Computed values

Formula; Symmetry; Case; expt.; Theory; Remark; Result
TiCo8; I4/mmm; -1.6% uniaxial strain along [001]; -; DFT-PBEsol; -; "electronic DOS in a window of about ±0.2 eV centered on the Fermi energy 1.137 states/eV per atom; spin polarization P close to the Fermi level -60.55 %; maximum site-projected spin moment 1.378 Bohr magnetons; strain energy E_s 1.539 meV atom⁻¹; uniaxial stress (+ tensile, − compressive) -2.645 GPa"
calcium acetylide; I4/mmm, #139; under 6 GPa pressure; -; GW (G0W0@PBE); -; theoretical band gap 2.50 eV
C6H10O6; C2, #5; under 6 GPa pressure; -; optB86b-vdW; doubtful; average electron effective mass 5.73 m_e
BiF6NS2; Cmmm, #65; -; -; r2SCAN+D3(BJ); -; cell volume per atom 16.8 Å3/atom
Bi2O5S; P1, #1; under 7.5 GPa pressure; -; DFT-PBEsol; -; cell volume per atom 12.6 Å3/atom
Bi2Ca2O7; C2/m, #12; -; -; SevenNet-0 (machine-learned potential); -; cell volume per atom 18.3 Å3/atom
CrFeTa2; Fm-3m, #225; -; -; WC; -; electronic DOS in a window of about ±0.4 eV centered on the Fermi energy 0.677 states/eV per atom
CuRuZn2; P4/mmm, #123; -; -; PET-OMAD-S (machine-learned potential); -; "G_H 75.91 GPa; VRH Young's modulus 197.9 GPa; second-order elastic constant C11 261.9 GPa; second-order elastic constant C12 89.77 GPa; second-order elastic constant C13 148.2 GPa; second-order elastic constant C33 217.7 GPa"
CaIrSn2; Cmcm, #63; -; -; DFT-r2SCAN; -; E_f -0.64 eV/atom
C2CrSc; P4/nmm, #129; -; -; PBEsol+DMFT; -; theoretical band gap 0.00 eV
C7H4I2O; P2_1, #4; -; -; HSE06+D3; -; mean first-shell distance at the I site 2.080 Å
sodium hexafluoroscandate; Fm-3m, #225; -; -; DFT-HSE06; -; E_f -3.31 eV/atom
Li3N; P6/mmm; +2.4% biaxial strain in the (0001) plane; -; DFT-PBEsol; -; minimum optical phonon frequency ω_min at the Γ point (imaginary modes negative) -66.43 1/cm
hexagonal diamond Si; P63/mmc; +1.5% shear strain between [11-20] and [0001]; unstrained Si (phase not stated): electron mass 0.19 m_e (smallest effective mass); DFT-r2SCAN; doubtful; average electron effective mass 0.27 m_e
CdPb3SnTe5; R3m, #160; ordering with R3m symmetry, 7% of pairs unlike; -; DFT-HSE06; doubtful: it includes the strain energy of another functional's geometry; total energy with respect to the R3m configuration with 29% unlike-atom pairs 5.100 meV atom⁻¹
AlIn5P3Sb3; Amm2, #38; +2.4% axial strain along [010] at fixed cross-section; -; DFT-HSE06; -; theoretical band gap 0.00 eV
germanium carbide; P-6m2, #187; -; -; DFT (LDA); doubtful: it includes the strain energy of another functional's geometry; E_f 1.62 eV/atom
CoIr4Zr5; P4/mmm, #123; -; -; vdW-DF; -; "electronic DOS in a window of about ±0.2 eV centered on the Fermi energy 0.875 states/eV per atom; spin polarization P close to the Fermi level -2.73 %; maximum site-projected spin moment 0.647 Bohr magnetons"
Ir3Sc4; R-3m, #166; +1% [11-20] uniaxial strain; -; PET-OMat-S (machine-learned potential); -; "strain energy E_s 0.668 meV atom⁻¹; uniaxial stress (+ tensile, − compressive) 1.123 GPa"
La3Pd4Zn4; Immm, #71; -; -; DFT-r2SCAN; -; elastic-constant Debye temperature T_D 184.0 K
Pd3Rh; Cmmm, #65; -; -; DFT-PBEsol; -; theoretical band gap 0.00 eV
AgCu2GaS4; Pmn2_1, #31; -; -; DFT-PBEsol; -; E_f -0.34 eV/atom
lead(IV) fluoride; I-43m, #217; -; PbF4 (I4/mmm): volume 14.48 Å³/atom (diffraction); DFT (LDA); -; cell volume per atom 12.6 Å3/atom
IrMn; P4/mmm; +1.2% shear strain between [110] and [001]; -; rVV10; -; "electronic DOS in a window of about ±0.4 eV centered on the Fermi energy 1.044 states/eV per atom; strain energy E_s 1.222 meV atom⁻¹; τ_shear 2.414 GPa"